| Formula | observed | Method | V/N [Å³ per atom] |
|---|---|---|---|
| B1 indium(III) nitride | InN (P63mc): volume 15.39 Å³/atom (diffraction) | DFT (PBE) | 13.0 |